{"compound": "ZrCuGeSb", "space_group": "P4/nmm, no. 129", "method": "GGA-PBE", "cell volume per atom [Å³/atom]": 19}
{"compound": "SrTiSiO5", "space_group": "C2/c, no. 15", "method": "r²SCAN", "cell volume per atom [Å³/atom]": 12}
{"compound": "Na5O2", "space_group": "R-3m, no. 166", "method": "r2SCAN+rVV10", "cell volume per atom [Å³/atom]": 18}
{"compound": "Tm2NiPd3Pb2", "space_group": "Pn-3m, no. 224", "method": "GGA-PBEsol", "cell volume per atom [Å³/atom]": 18}
{"compound": "Sr(IO3)2 (strontium iodate)", "space_group": "P21, no. 4", "method": "r²SCAN", "cell volume per atom [Å³/atom]": 16, "measured": "Sr(IO3)2 (P-1): volume 16.06 Å³/atom (296 K, diffraction)"}
{"compound": "Ba3LaCu8P15", "space_group": "C2/c, no. 15", "method": "r²SCAN", "cell volume per atom [Å³/atom]": 18}
{"compound": "K4Ti3S14", "space_group": "C2/c", "method": "r2SCAN+rVV10", "cell volume per atom [Å³/atom]": 23}
{"compound": "Rh2Be", "space_group": "I4/mcm", "method": "GGA-PBEsol", "cell volume per atom [Å³/atom]": 12}
{"compound": "Na2TaNbO6", "space_group": "R3, no. 146", "method": "r2SCAN+rVV10", "cell volume per atom [Å³/atom]": 13}
{"compound": "Zn2OF2", "space_group": "R3m", "method": "rev-vdW-DF2", "cell volume per atom [Å³/atom]": 13}
{"compound": "CaBrCl (calcium bromide chloride)", "space_group": "Pca21, no. 29", "method": "r2SCAN+rVV10", "cell volume per atom [Å³/atom]": 30}
{"compound": "PtHf2Se4S2", "space_group": "C2/m, no. 12", "method": "r2SCAN+D4", "cell volume per atom [Å³/atom]": 24}
{"compound": "La2CBr", "space_group": "P-3m1", "method": "r²SCAN", "cell volume per atom [Å³/atom]": 25}
{"compound": "ScRh6Ir2", "space_group": "Immm, no. 71", "method": "r²SCAN", "cell volume per atom [Å³/atom]": 14}
{"compound": "Ba2PtBi2", "space_group": "Imm2", "method": "r²SCAN", "cell volume per atom [Å³/atom]": 36}
{"compound": "Ti2Ir2AlB2", "space_group": "Cmmm", "method": "r²SCAN", "cell volume per atom [Å³/atom]": 12}